[DFT (r2SCAN)] YTiS in P4/nmm: lowest Γ-point phonon frequency excluding acoustic modes (imaginary reported as negative) = 92.29 cm⁻¹
[DFT (PBEsol)] tin germanide SnGe3 in R-3m, +3% uniaxial strain along [11-20], other dimensions held: lowest Γ-point phonon frequency excluding acoustic modes (imaginary reported as negative) = 36.93 cm⁻¹
[r²SCAN+D3(BJ)] beryllium silver vanadium oxide BeAgVO4 in I-4: lowest Γ-point phonon frequency excluding acoustic modes (imaginary reported as negative) = 78.05 cm⁻¹, average electronic part of the relative permittivity = 4.149, polarization-averaged long-wavelength refractive index = 2.037, signed birefringence (n_ε − n_ω) = -0.207
[hybrid DFT (HSE06)] S7TeZr4 in R3m: lowest Γ-point phonon frequency excluding acoustic modes (imaginary reported as negative) = 56.84 cm⁻¹
[DFT (PBEsol)] beta-Ge3N4, -3% biaxial strain in the (10-10) plane: lowest Γ-point phonon frequency excluding acoustic modes (imaginary reported as negative) = 104.0 cm⁻¹, average electronic part of the relative permittivity = 5.075, polarization-averaged long-wavelength refractive index = 2.253 [experiment: unstrained Ge3N4 (Fd-3m): refractive index = 2.4 (Brillouin scattering combined with laser ultrasonics)]
[DFT (PBEsol)] Ag2ZnIn intermetallic in R3m: lowest Γ-point phonon frequency excluding acoustic modes (imaginary reported as negative) = 75.92 cm⁻¹, basal-plane resistivity due to electron-phonon scattering at 300 K = 8.002 μΩ-cm, ρ_ph(300 K) along c = 9.945 μΩ-cm, λ_ep = 0.437, 300 K electron mean free path = 12.08 nm
[PET-OMat-S (machine-learned potential)] CInNSi in P3m1: lowest Γ-point phonon frequency excluding acoustic modes (imaginary reported as negative) = 166.8 cm⁻¹
[DFT (r2SCAN)] infinite-layer CuO2Sr in P4/mmm, +0.75% uniaxial strain along [100]: lowest Γ-point phonon frequency excluding acoustic modes (imaginary reported as negative) = 153.3 cm⁻¹
[GFN1-xTB (tight binding)] CGe4Si in P3m1: lowest Γ-point phonon frequency excluding acoustic modes (imaginary reported as negative) = 47.82 cm⁻¹
[DFT (PBEsol)] Sc3Ti3Ru2Al4 intermetallic in I4/mmm, +4.5% shear strain between [100] and [001]: lowest Γ-point phonon frequency excluding acoustic modes (imaginary reported as negative) = 124.6 cm⁻¹
[PET-OMat-S (machine-learned potential)] Al5As3P2 in I-4m2: lowest Γ-point phonon frequency excluding acoustic modes (imaginary reported as negative) = 75.28 cm⁻¹, mean κ_lat (T = 300 K) = 38.58 W m⁻¹ K⁻¹, κ_L (⊥ c, 300 K) = 46.28 W m⁻¹ K⁻¹, average κ_L at 300 K (isotopically pure) = 38.58 W m⁻¹ K⁻¹
[DFT (r2SCAN)] CaNi3ZnAl intermetallic in P2/m, -1.5% uniaxial strain along [100], other dimensions held: lowest Γ-point phonon frequency excluding acoustic modes (imaginary reported as negative) = 124.3 cm⁻¹